DFT results

trirutile CoTa2O6, +1.5% strain along [100], no Poisson relaxation | GGA-PBEsol | net moment 0.33 μB/atom
GdRh3B (No. 221), uniaxial strain ε = -3.6% along [001] | r²SCAN | net moment 1.28 μB/atom; vs experimental value: unstrained GdRh3B (cubic perovskite, Pm-3m): saturation moment per atom 1.384 μB (powder, in a saturating field, SQUID magnetometry)
SbVS4 (No. 194), AFM, alternating (0001) planes | PBE+D3(BJ) | net moment 0.00 μB/atom
SrRuO3 (No. 140), uniaxial strain ε = +2.4% along [110] | LDA | net moment 0.10 μB/atom; vs experimental value: unstrained SrRuO3 (orthorhombic): saturation moment per atom 0.28 μB (low temperature)
Pb2NbTiO6 (P4/mmm) | HSE03 (remark: doubtful: a missing or small moment may come from starting with too little spin, or none) | net moment 0.00 μB/atom
Nb2TiVSe8 (C2/m), +0.75% biaxial strain in the (001) plane | r²SCAN | net moment 0.22 μB/atom
Re3Mn3In2C2 (No. 115), -4.5% equibiaxial strain in (001) | SCAN (remark: not the ground state) | net moment 0.85 μB/atom
eskolaite (Cr2O3), +1% equibiaxial strain in (10-10) | GGA-PBEsol | net moment 0.00 μB/atom
Ruddlesden–Popper K2NiF4 | GGA-PBEsol | net moment 0.00 μB/atom
Hf4CrN5 (I4/m) | GGA-PBE | net moment 0.26 μB/atom
MnVN2 (No. 166) | GGA-PBE | net moment 0.83 μB/atom
FeAg3 (Pm-3m), on the lattice of AlAg3 | LDA | net moment 0.73 μB/atom
Hf4FeP (P4/mcc) | GGA-PBE | net moment 0.00 μB/atom
Ni3Fe (No. 166), uniaxial strain ε = +2% along [11-20] | LDA | net moment 1.02 μB/atom; vs experimental value: unstrained Fe0.25Ni0.75 (Pm-3m): saturation moment per atom 1.22 μB (single crystal, 300 K, atomically ordered, volume magnetization)
CoAl (No. 12) | GGA-PBEsol | net moment 0.10 μB/atom
FeCo2CSn (No. 123), +1.5% equibiaxial strain in (001) | GGA-PBEsol | net moment 0.44 μB/atom